Computed values

ReW3B2 (Fmm2) by r2SCAN => average volume per atom 12.1 Å3/atom
CaBi2 (Fddd) by a learned potential, on a structure that the potential relaxed and DFT didn't => V_MLIP (MLIP-relaxed geometry, not DFT-relaxed) 31.98 Å3/atom, MLFF formation energy E_form of the MLFF-optimised structure without DFT re-optimisation -0.548 eV atom⁻¹, ΔE_MLIP vs. competing phases (MLIP-relaxed, not DFT-relaxed) 59 meV per atom; vs experiment: CaBi2 (Cmcm): volume = 30.82 Å³/atom (diffraction)
CrTiO3 (Cc), transition: Curie by r2SCAN+U fit to orders, Monte Carlo => TC (energy-mapping method) 153 K
AuNiCs2O4 (P-1), double counting: following, kelvin: 600 by PBEsol+DMFT at 600 K, paramagnetic => DMFT bandgap Eg in the PM phase 1.5 eV, maximum persistent local magnetic moment along one axis in the paramagnetic state (DMFT) 1.1 μ_B, largest DMFT instantaneous on-site magnetic moment (z component) 1.34 μ_B
(C4H6O2)(Br2) (P-1) by r2SCAN+D4 => net magnetization 0.00 μ_B/atom
Cd4La (I4/mmm) by r2SCAN => average volume per atom 24.7 Å3/atom
NiCuCsF6 (Imma) by r2SCAN+U => transport spin polarization for the optimal current direction 0.0 %, max. AM spin splitting 0.00 eV, avg. altermagnetic splitting ΔE_avg 0.000 eV, stabilization energy of the best altermagnetic state over the best non-altermagnetic state -13.6 meV per magnetic atom
Cu2ZnS2 (I-42d) by r2SCAN+rVV10 => average volume per atom 18.5 Å3/atom